Simulation summary

Pb$_{2}$Pd$_{3}$Co$_{5}$Ge$_{2}$ [Pmm2], at 4.5 GPa | DFT (PBE) | lattice constant a: 4.247 Å | lattice constant b: 5.337 Å | lattice constant c: 7.592 Å | density: 11.33 g/cm³ | mean distance to the nearest neighbour: 2.448 Å
SnGe2N4 [R3m] | DFT (PBE) | lattice constant a: 6.068 Å | lattice constant c: 15.04 Å | density: 6.649 g/cm³ | mean distance to the nearest neighbour: 2.003 Å | shortest distance from N to its first shell of neighbours: 1.945 Å | longest distance from N to its first shell of neighbours: 2.157 Å
MnCr$_{3}$Si$_{4}$ [R3], +1.6% biaxial strain parallel to (0001) | DFT-LDA | lattice constant a: 6.477 Å | lattice constant c: 7.673 Å | density: 5.778 g/cm³ | mean distance to the nearest neighbour: 2.280 Å | shortest distance from Cr to its first shell of neighbours: 2.301 Å | longest distance from Cr to its first shell of neighbours: 2.797 Å
laffittite (HgAgAsS$_{3}$) | DFT (PBE) | lattice constant a: 6.794 Å | lattice constant b: 11.49 Å | lattice constant c: 7.908 Å | density: 5.627 g/cm³ | mean distance to the nearest neighbour: 2.372 Å | β of the conventional cell: 113.6 ° [measured: a = 6.643, c = 7.732 Å (X-ray diffraction, on the paper's own axes), density = 6.11 g/cm³ (laffittite)]
ordered Sn$_{0.5}$Ge$_{0.5}$Se [R$\bar{3}$m], +1.2% biaxial strain parallel to (0001) | DFT (PBE) | lattice constant a: 4.189 Å | lattice constant c: 20.14 Å | density: 5.684 g/cm³ | mean distance to the nearest neighbour: 2.912 Å | shortest distance from Sn to its first shell of neighbours: 3.012 Å | longest distance from Sn to its first shell of neighbours: 3.012 Å
TaNb3N4 [Imm2], -2.4% biaxial strain in the (001) plane | DFT (PBEsol) | lattice constant a: 2.884 Å | lattice constant b: 10.77 Å | lattice constant c: 5.201 Å | density: 10.60 g/cm³ | mean distance to the nearest neighbour: 2.159 Å | shortest distance from Nb to its first shell of neighbours: 2.161 Å
TiSrO$_{3}$ [Amm2], -0.8% uniaxial strain parallel to [100] | DFT (PBEsol) | lattice constant a: 3.861 Å | lattice constant b: 5.526 Å | lattice constant c: 5.533 Å | density: 5.161 g/cm³ | mean distance to the nearest neighbour: 2.061 Å | mean transverse strain: 0.255 % [measured: unstrained TiSrO3 (Pm-3m): density = 5.13 g/cm³ (synthetic)]
Ni$_{3}$Fe$_{3}$C$_{2}$ [C2], -4.5% uniaxial strain parallel to [001] | DFT (PBEsol) | lattice constant a: 7.931 Å | lattice constant b: 4.651 Å | lattice constant c: 4.112 Å | density: 8.050 g/cm³ | mean distance to the nearest neighbour: 1.874 Å | shortest distance from Fe to its first shell of neighbours: 1.875 Å
ZnTe [F$\bar{4}$3m] | DFT (PBE) | lattice constant a: 6.163 Å | density: 5.476 g/cm³ | mean distance to the nearest neighbour: 2.669 Å | shortest distance from Zn to another atom: 2.669 Å [measured: a = 6.087 Å (zinc blende), density = 5.67 g/cm³ (cubic, single crystal)]
Pd$_{3}$Rb$_{2}$Se$_{4}$ [Fddd], +0.5% uniaxial strain parallel to [010] | r2SCAN meta-GGA | lattice constant a: 6.387 Å | lattice constant b: 11.22 Å | lattice constant c: 27.57 Å | density: 5.418 g/cm³ | mean distance to the nearest neighbour: 2.737 Å | shortest distance from Pd to its first shell of neighbours: 2.467 Å [measured: Pd3Rb2Se4 (Fddd): a = 11.076 Å (Guinier X-ray powder diffraction, on the paper's own axes)]
Al$_{2}$Ga$_{2}$P$_{3}$Sb [Pm] | r2SCAN meta-GGA | lattice constant a: 5.621 Å | lattice constant b: 3.980 Å | lattice constant c: 7.973 Å | density: 3.799 g/cm³ | mean distance to the nearest neighbour: 2.401 Å | β of the conventional cell: 90.12 °
CO2 [Ima2], +1% biaxial strain in the (010) plane | DFT (PBEsol) | lattice constant a: 8.686 Å | lattice constant b: 6.313 Å | lattice constant c: 4.077 Å | density: 2.615 g/cm³ | mean distance to the nearest neighbour: 1.390 Å | shortest distance from C to its first shell of neighbours: 1.380 Å [measured: unstrained CO2 (solid, Pa-3): density = 1.56 g/cm³ (solid)]